First-principles data

| Crystal | Symmetry | Case | Method | Remark | Result | expt. |
|---|---|---|---|---|---|---|
| CaGe2O5 | P-1 | point defect In(Ge) (site 1 of 3), 1 in 8 | PBEsol | - | computed max. energy gap near E_F 2.722 eV; computed energy separation between the highest filled and lowest empty states 0.000 eV | - |
| Ga3Al3P4As2 | P3m1 | point defect V(Ga)^× (site 1 of 3), 48-atom cell | r2SCAN | doubtful: the moment doesn't fit the electron count, so bands are partly filled on this k-mesh | computed max. energy gap near E_F 1.194 eV; computed energy separation between the highest filled and lowest empty states 0.000 eV | - |
| Sn3GeSi2N8 | R3m | - | PBE0 | - | computed max. energy gap near E_F 3.201 eV; computed energy separation between the highest filled and lowest empty states 3.201 eV | - |
| zircon-type LuVO4 | - | - | TASK | - | computed max. energy gap near E_F 3.804 eV; computed energy separation between the highest filled and lowest empty states 3.804 eV | band gap 3.79 eV (normal-incidence reflectance maximum) |
| SiO2 | Ibam | point defect Be(Si) (site 2 of 2), 1 in 12 | M05-2X | doubtful | computed max. energy gap near E_F 4.849 eV | undoped SiO2 (α-quartz, P3121): band gap 8.9 eV |
| ordered ZnS0.75Te0.25 | P-4m2 | - | LDA | - | computed max. energy gap near E_F 0.984 eV; computed energy separation between the highest filled and lowest empty states 0.984 eV | - |
| pseudobrookite MgTi2O5 | - | point defect Na(Mg), 1 in 6 | HSE06 | - | computed max. energy gap near E_F 4.018 eV; computed energy separation between the highest filled and lowest empty states 0.000 eV; net spin magnetisation per cell 1 μB; largest local magnetic moment (spin contribution) 0.187 μB | undoped MgTi2O5 (Cmcm): band gap 3.6 eV (298 K) |
| chalcopyrite MgGeP2 | - | point defect Au(Mg), 1 in 10 | mBEEF | doubtful: a missing or small moment may come from starting with too little spin, or none | computed max. energy gap near E_F 1.352 eV; computed energy separation between the highest filled and lowest empty states 0.000 eV | undoped MgGeP2 (sphalerite, F-43m): band gap 2.0 eV |
| CaGa4O7 (calcium gallium oxide) | C2/c | - | LC-ωPBE | - | computed max. energy gap near E_F 10.03 eV; computed energy separation between the highest filled and lowest empty states 10.03 eV | - |
| LiLa2FeO6 | R-3 | Ru substituting for Li, 1 in 4 | HSE06 | not the ground state; doubtful | computed max. energy gap near E_F 2.162 eV | - |
| Sc2V2O7 (scandium vanadium oxide) | C2/m | point defect S(O) (2-fold site), 7.14% S | HSE06 | doubtful | computed max. energy gap near E_F 2.232 eV | - |
| InGa3Al2N6 (indium gallium aluminum nitride) | P31m | point defect P(N) (next to 1 Al and 3 Ga), 1 in 18 | PBEsol+D3 | - | computed max. energy gap near E_F 1.655 eV; computed energy separation between the highest filled and lowest empty states 1.655 eV | - |
| ordered Ga0.25Al0.75P | Pmm2 | point defect Al(Ga)^×, under -0.75% of biaxial strain in the (100) plane ({110} on the underlying cubic axes), 32-atom cell | GW (G₀W₀@HSE06) | - | computed max. energy gap near E_F 2.184 eV; computed energy separation between the highest filled and lowest empty states 2.184 eV | - |
| chalcopyrite AgInTe2 | - | point defect Sb(Te), 1 in 16 | HISS | - | computed max. energy gap near E_F 0.620 eV; net spin magnetisation per cell 1 μB; largest local magnetic moment (spin contribution) 0.273 μB | undoped AgInTe2 (I-42d): band gap 0.96 eV |
| CdBiS2Cl | C2/m | point defect Te(Cl), 1 in 6 | BEEF-vdW | doubtful | computed max. energy gap near E_F 1.165 eV | - |
| ZrGeO4 | I41/a | B substituting for Ge, 1 in 8 | HSE06 | - | computed max. energy gap near E_F 4.232 eV; computed energy separation between the highest filled and lowest empty states 0.498 eV; net spin magnetisation per cell 1 μB; largest local magnetic moment (spin contribution) 0.203 μB | - |
| SnGe3Si10 | Cm | - | HSE06 | - | computed max. energy gap near E_F 0.815 eV; computed energy separation between the highest filled and lowest empty states 0.815 eV | - |
| Sc2S3 | - | Se substituting for S (3-fold site) in a sheet, 1 in 21 | HSE06 | - | computed max. energy gap near E_F 2.958 eV; computed energy separation between the highest filled and lowest empty states 2.958 eV | - |
| ordered Sn0.25Ge0.75Se0.25Te0.75 | Pm | point defect Se(Te)^× (site 1 of 3), 32-atom cell | HSE06 | - | computed max. energy gap near E_F 0.597 eV; computed energy separation between the highest filled and lowest empty states 0.597 eV | - |
| In5AlP4As2 | Pm | point defect Sn(Al), 1 in 4 | MS1 | - | computed max. energy gap near E_F 0.720 eV; computed energy separation between the highest filled and lowest empty states 0.000 eV | - |
| cubic BaZrO3 | - | - | GW (G₀W₀@r²SCAN) | - | computed max. energy gap near E_F 4.829 eV; computed energy separation between the highest filled and lowest empty states 4.829 eV | band gap 5.0 eV (perovskite, powder, optical spectroscopy) |
| MgCu2SiS3Se | Cm | point defect Cl(S) (site 1 of 2), 1 in 15 | HSE06 | - | computed max. energy gap near E_F 1.422 eV; computed energy separation between the highest filled and lowest empty states 1.422 eV; net spin magnetisation per cell 1 μB; largest local magnetic moment (spin contribution) 0.267 μB | - |
| monoclinic Ga2S3 | Cc | - | SCAN0 | - | computed max. energy gap near E_F 3.898 eV; computed energy separation between the highest filled and lowest empty states 3.898 eV | optical gap 3.44 eV (α, monoclinic) |
| SnZrCl6 (tin zirconium chloride) | R-3 | point defect V(Sn)^×, 32-atom cell | TPSSh | doubtful | computed max. energy gap near E_F 1.423 eV | - |